Simulation summary

We ran DFT-PBE on anatase HfO2 [I41/amd] and found that its polycrystalline shear modulus in the Voigt-Reuss-Hill approximation is 50.60 GPa, its polycrystalline Young's modulus (Hill) is 138.8 GPa, its elastic stiffness c11 is 347.7 GPa, its elastic stiffness c12 is 95.41 GPa and its elastic stiffness c13 is 134.5 GPa. As measured, HfO2 (P21/c) has a shear modulus of 109.2 GPa (powder, sonic resonance at room temperature). As measured, HfO2 (monoclinic, P21/c) has a Young's modulus of 240 GPa (298 K).
When CdMg$_6$Se$_2$Te$_5$ [R3m] is calculated with MACE-MPA-0 (machine-learned potential), the polycrystalline shear modulus in the Voigt-Reuss-Hill approximation is 13.43 GPa, the polycrystalline Young's modulus (Hill) is 36.14 GPa, the elastic stiffness c11 is 60.63 GPa, the elastic stiffness c12 is 29.91 GPa, the elastic stiffness c13 is 25.53 GPa and the elastic stiffness c33 is 67.01 GPa.
We ran Stillinger-Weber (force field) on CdHgZnTe$_3$ [P3m1] and found that its polycrystalline shear modulus in the Voigt-Reuss-Hill approximation is 17.92 GPa, its polycrystalline Young's modulus (Hill) is 47.64 GPa, its elastic stiffness c11 is 76.83 GPa, its elastic stiffness c12 is 35.68 GPa, its elastic stiffness c13 is 30.87 GPa and its elastic stiffness c33 is 70.69 GPa.
We ran DFT-r2SCAN on ScInAl$_2$N$_4$ [P4/mmm] and found that its polycrystalline shear modulus in the Voigt-Reuss-Hill approximation is 159.3 GPa, its polycrystalline Young's modulus (Hill) is 387.2 GPa, its elastic stiffness c11 is 468.9 GPa, its elastic stiffness c12 is 54.02 GPa and its elastic stiffness c13 is 156.2 GPa.
We ran MACE-MPA-0 (machine-learned potential) on RuMoCN [P$\bar{6}$m2] and found that its polycrystalline shear modulus in the Voigt-Reuss-Hill approximation is 86.31 GPa, its polycrystalline Young's modulus (Hill) is 235.4 GPa, its elastic stiffness c11 is 411.1 GPa, its elastic stiffness c12 is 199.1 GPa, its elastic stiffness c13 is 201.6 GPa and its elastic stiffness c33 is 601.6 GPa.
We ran PET-OMAD-S (machine-learned potential) on Ag$_6$SiSb [Pmm2] and found that its polycrystalline shear modulus in the Voigt-Reuss-Hill approximation is 20.08 GPa and its polycrystalline Young's modulus (Hill) is 56.37 GPa.
When CuCoAl$_2$ [I4/mmm] is calculated with PET-OMat-S (machine-learned potential), the polycrystalline shear modulus in the Voigt-Reuss-Hill approximation is 66.64 GPa, the polycrystalline Young's modulus (Hill) is 173.2 GPa, the elastic stiffness c11 is 260.6 GPa, the elastic stiffness c12 is 54.58 GPa, the elastic stiffness c13 is 122.1 GPa and the elastic stiffness c33 is 179.7 GPa.
We ran PET-MAD-S 1.6 (machine-learned potential) on Zn$_5$S$_2$Se$_2$Te [I$\bar{4}$m2] and found that its polycrystalline shear modulus in the Voigt-Reuss-Hill approximation is 30.72 GPa, its polycrystalline Young's modulus (Hill) is 79.24 GPa, its elastic stiffness c11 is 111.8 GPa, its elastic stiffness c12 is 28.57 GPa, its elastic stiffness c13 is 50.00 GPa and its elastic stiffness c33 is 85.25 GPa.
We ran SevenNet-l3i5 (machine-learned potential) on FeCoPtNi [Pmmm] and found that its polycrystalline shear modulus in the Voigt-Reuss-Hill approximation is 80.34 GPa and its polycrystalline Young's modulus (Hill) is 212.9 GPa.
We ran PET-OMat-S (machine-learned potential) on LaMn$_4$In$_8$ [I4/mmm] and found that its polycrystalline shear modulus in the Voigt-Reuss-Hill approximation is 46.08 GPa, its polycrystalline Young's modulus (Hill) is 126.5 GPa, its elastic stiffness c11 is 210.6 GPa, its elastic stiffness c12 is 129.6 GPa, its elastic stiffness c13 is 134.3 GPa and its elastic stiffness c33 is 282.8 GPa.
We ran GFN1-xTB (tight binding) on Ga4InP4As [R3m] and found that its polycrystalline shear modulus in the Voigt-Reuss-Hill approximation is 35.61 GPa, its polycrystalline Young's modulus (Hill) is 91.14 GPa, its elastic stiffness c11 is 121.0 GPa, its elastic stiffness c12 is 44.45 GPa, its elastic stiffness c13 is 38.85 GPa and its elastic stiffness c33 is 134.5 GPa.
When zincblende mercuric selenide [F$\bar{4}$3m] is calculated with DFT-r2SCAN, the polycrystalline shear modulus in the Voigt-Reuss-Hill approximation is 13.62 GPa, the polycrystalline Young's modulus (Hill) is 37.46 GPa, the elastic stiffness c11 is 59.46 GPa, the elastic stiffness c12 is 45.47 GPa, the elastic stiffness c44 is 21.23 GPa and the polycrystalline Poisson's ratio ν (Hill average) is 0.376. In experiments on it, the shear modulus is 14.8 GPa (isotropic average of measured elastic constants), the C11 is 62.2 GPa (ultrasonic wave velocities), the C12 is 51.05 GPa (0 K, 10 MHz ultrasonic pulse-echo), the C44 is 22.7 GPa (ultrasonic wave velocities) and the Poisson's ratio is 0.361 (isotropic average of measured elastic constants).
When wurtzite GaP [P63mc] is calculated with DFT-PBEsol, the polycrystalline shear modulus in the Voigt-Reuss-Hill approximation is 52.02 GPa, the polycrystalline Young's modulus (Hill) is 129.5 GPa, the elastic stiffness c11 is 160.5 GPa, the elastic stiffness c12 is 53.67 GPa and the elastic stiffness c13 is 36.04 GPa. In experiments on GaP (F-43m), the shear modulus is 56 GPa (polycrystal, 298 K) and the Young's modulus is 142 GPa.
We ran DFT-PBE on MgGeN$_2$ (magnesium germanium nitride) [P3m1] and found that its polycrystalline shear modulus in the Voigt-Reuss-Hill approximation is 70.35 GPa, its polycrystalline Young's modulus (Hill) is 178.2 GPa, its elastic stiffness c11 is 236.0 GPa, its elastic stiffness c12 is 88.32 GPa, its elastic stiffness c13 is 59.10 GPa and its elastic stiffness c33 is 262.0 GPa.
When Ir$_2$PtNi [Pmmm] is calculated with PET-OMat-S (machine-learned potential), the polycrystalline shear modulus in the Voigt-Reuss-Hill approximation is 123.6 GPa, the polycrystalline Young's modulus (Hill) is 322.8 GPa, the polycrystalline Poisson's ratio ν (Hill average) is 0.306, the longitudinal acoustic velocity (polycrystalline average) is 4.825 km s⁻¹, the transverse elastic wave velocity in the polycrystal is 2.550 km s⁻¹ and the Debye temperature (elastic) is 352.6 K.
We ran PET-OMAD-S (machine-learned potential) on SiSn [P$\bar{3}$m1] and found that its polycrystalline shear modulus in the Voigt-Reuss-Hill approximation is 21.97 GPa, its polycrystalline Young's modulus (Hill) is 57.83 GPa, its elastic stiffness c11 is 71.24 GPa, its elastic stiffness c12 is 33.57 GPa, its elastic stiffness c13 is 39.68 GPa and its elastic stiffness c33 is 118.6 GPa.